DFT results

compound, space group, case, theory, remark, result, experiment
L12 Pt3Zn, Pm-3m, on the lattice of Pt3Ag, PET-OMAD-S (machine-learned potential), -, v_L (polycrystal) 3.779 km/s; transverse elastic wave velocity in the polycrystal 1.765 km/s; Debye temperature (elastic) 238.6 K, -
Hf4PbSrBa2O12, I4/mmm, -0.8% uniaxial strain along [100], r²SCAN, -, volume per atom 14.1 Å^3/atom, -
ordered Sc0.5Al0.5N, R-3m, -, LDA, without LO-TO splitting, highest optical phonon frequency at Γ 697 1/cm, -
WZrO4, P2/c, -, r²SCAN, doubtful: it includes the strain energy of another functional's geometry, ΔE_f -2.61 eV/atom, -
HfWAl2N4, P3m1, -, GGA-PBEsol, -, density of states within about 0.4 eV of the Fermi energy 0.246 states/eV per atom, -
ordered W0.5Mo0.5S2, P-6m2, +1.5% biaxial strain in the (0001) plane, GFN1-xTB (tight binding), doubtful: it relaxed to a cell whose proportions differ from the given one's by over 8%, volume per atom 17.7 Å^3/atom, -
Hg4CdSeTe4, I-4, -, rev-vdW-DF2, doubtful: it includes the strain energy of another functional's geometry, ΔE_f -0.14 eV/atom, -
tausonite (strontium titanate), -, +1.6% uniaxial strain along [110], GW (G₀W₀@PBE), -, calculated lowest direct band-gap energy E_dir 3.565 eV, "unstrained SrTiO3 (cubic perovskite, Pm-3m): smallest direct gap 3.75 eV"
Al3In, I4/mmm, -, GGA-PBEsol, -, calculated energy band gap 0.00 eV, -
Cu2CoSiS4, I-42m, -, GGA-PBE, not the ground state, ΔE_f -0.40 eV/atom, -
ordered Zr0.75Ti0.25S2, Pmm2, -, SCAN, doubtful: it includes the strain energy of another functional's geometry, ΔE_f -1.44 eV/atom, -
SnGe9Si6, P3m1, +0.5% uniaxial strain along [0001], GFN1-xTB (tight binding), -, strain energy E_s 0.230 meV/atom; uniaxial stress (tension positive) 0.610 GPa, -
ordered Cd0.25Hg0.25Zn0.5Se, P3m1, -1% biaxial strain in the (11-20) plane, GGA-PBE, -, strain energy E_s 1.484 meV/atom; avg. in-plane stress (+ = tension) -0.801 GPa, -
In7P3Sb4, Imm2, +1% uniaxial strain along [100], GGA-PBE, -, strain energy E_s 0.568 meV/atom; uniaxial stress (tension positive) 0.591 GPa, -
fluorite-type silica, -, -, LDA, -, ΔE_f -2.09 eV/atom, "SiO2 (alpha quartz, P3121): formation enthalpy -910.94 kJ/mol"
Sn2GeSi, R3m, -, PET-OMAD-S (machine-learned potential), -, lowest Γ-point phonon frequency excluding acoustic modes (imaginary reported as negative) 36.33 1/cm, -
TiGe3Si2N8, Pm, -, GGA-PBEsol, -, electron band mass 1.40 m_e, -
lithium niobate, Pna2_1, -, HSE06@PBE, -, calculated energy band gap 5.13 eV, LiNbO3 (R3c): optical gap 3.8 eV (optical absorption)
Hf3S2Se3Te, P3m1, +1.2% biaxial strain in the (0001) plane, PBE+SOC, doubtful, density of states within about 0.2 eV of the Fermi energy 0.134 states/eV per atom, -
SnSeS, P1, -, GW (G₀W₀@PBE), -, calculated energy band gap 1.25 eV, "SnSeS (alloy, P-3m1): band gap 1.59 eV (nanostructure, diffuse reflectance)"
Ag3Cu3Sn2, Pmm2, +0.75% biaxial strain in the (100) plane, GGA-PBE, -, volume per atom 17.2 Å^3/atom, -
La3NbO7, Cmcm, +1% biaxial strain in the (001) plane, GGA-PBE, -, lattice parameter a 11.31 angstrom; unit-cell edge length b 7.710 angstrom; lattice constant c 7.777 angstrom; density ρ 6.087 g/cc; average nearest-neighbor distance 2.177 angstrom; shortest La–neighbor distance in the first coordination shell 2.364 angstrom, "La3NbO7 (Cmcm): a = 11.167, b = 7.629, c = 7.753 Å (diffraction, on the paper's own axes)"
rock-salt LaS, Fm-3m, -, GGA-PBE, -, density of states within about 0.2 eV of the Fermi energy 0.488 states/eV per atom; average electron speed at the Fermi level 8.362 10⁵ m/s; G_Hill 37.02 GPa; VRH Young's modulus 96.64 GPa; elastic stiffness constant C11 196.2 GPa; elastic stiffness constant C12 25.97 GPa, -
Co3Ru3Ta2, Pmmm, -, PET-OMat-S (machine-learned potential), without LO-TO splitting, highest optical phonon frequency at Γ 218 1/cm, -
Ni7IrSi8, Cm, at 2 GPa, PW91, -, calculated energy band gap 0.00 eV, -
CuPtFe6, P4/mmm, -, GGA-PBEsol, -, volume per atom 11.7 Å^3/atom, -
BiPrS2Cl2, P4mm, -, PBE+D3(BJ), -, maximum local spin moment 1.902 μ_B, -
MoCr6O12, R-3, -, PBE+U, -, ΔE_f -2.16 eV/atom, -
Mn3Co2O5, R-3m, -0.75% biaxial strain in the (11-20) plane, rigid-ion Morse (force field), -, volume per atom 10.3 Å^3/atom, -
Zn3GeO4, Cm, -, r²SCAN+rVV10, -, electron band mass 0.19 m_e, -
VMoSe4, P-6m2, on the lattice of MoVS4, rev-vdW-DF2, -, total magnetic moment per atom 0.08 μ_B/atom, -
ordered Ga0.2Al0.8P, Imm2, -1% uniaxial strain along [010], PBE+D3(BJ), doubtful, electron band mass 0.33 m_e, -